compound & space group & system & experiment & functional & result \\
\hline
zinc-blende cadmium telluride & - & ε_[001] = +0.8%, uniaxial & unstrained CdTe (zinc blende, F-43m): band gap = 1.5 eV & GGA-PBE & calculated band gap 0.6 eV \\
Ga2AlBN4 & Cm & at p = 6 GPa & - & GGA-PBE & calculated band gap 1.9 eV \\
CsGaOSe & Pmm2 & - & - & LDA & mean atomic volume 24 A^3/atom \\
ZrPtSi & Pnma & - & volume = 16.17 Å³/atom (295 K, diffraction) & MACE-MPA-0 (machine-learned potential) & mean atomic volume 17 A^3/atom \\
TeSe3 & P4/mmm & - & - & r²SCAN & a 5.786 Å; cell parameter along the c axis 2.971 Å; ρ 6.087 g/cm^3; mean nearest-neighbour distance 2.893 Å; shortest Se nearest-neighbour distance 2.893 Å; longest center-to-vertex distance in the Se coordination polyhedron 2.971 Å \\
TiNbCGe & R3m & - & - & GGA-PBE & density of electronic states g(E) within roughly 0.2 eV on either side of the Fermi level 0.568 states/eV per atom; average band velocity magnitude at EF 4.319 10⁵ m/s \\
SnGe & R-3m & - & - & rSCAN & density of electronic states g(E) within roughly 0.2 eV on either side of the Fermi level 0.160 states/eV per atom \\
ordered Ge0.25Si0.75O2 & P3m1 & - & - & GGA-PBEsol & mean atomic volume 18 A^3/atom \\
yttrium scandate & P3m1 & - & - & r²SCAN & ΔHf -3.8 eV/atom \\
Au3SbBi2 & P3m1 & - & - & GGA-PBEsol & density of electronic states g(E) within roughly 0.2 eV on either side of the Fermi level 0.575 states/eV per atom \\
hexagonal InMnO3 & P6_3cm & - & ordered moment = 3.25 μB (for Mn, at 1.5 K, by neutron diffraction, on a powder) & PBE+U & maximum spin magnetic moment on a single atom 3.850 μB \\
CsBaI3 & Pm-3m & - & - & PET-OMat-S (machine-learned potential) & mean atomic volume 63 A^3/atom \\
HfVMn & Imma & +2% uniaxial strain along [001] & - & LAK & density of electronic states g(E) within roughly 0.2 eV on either side of the Fermi level 0.489 states/eV per atom \\
YAlInN3 & P3m1 & - & - & GW (G0W0 from PBE) & calculated lowest direct band-gap energy E_dir 2.717 eV \\
HfZrTi2Ir4Si4 & Pm & shear strain of +1.5% between the [100] and [010] directions & - & PET-MAD-S 1.6 (machine-learned potential) & E_strain 0.947 meV per atom; shear stress 1.387 GPa \\
Nb & Im-3m & +0.75% biaxial strain in the (001) plane & - & GFN1-xTB (tight binding) & E_strain 1.019 meV per atom; average in-plane stress (σxx + σyy)/2 (tensile > 0) 1.006 GPa \\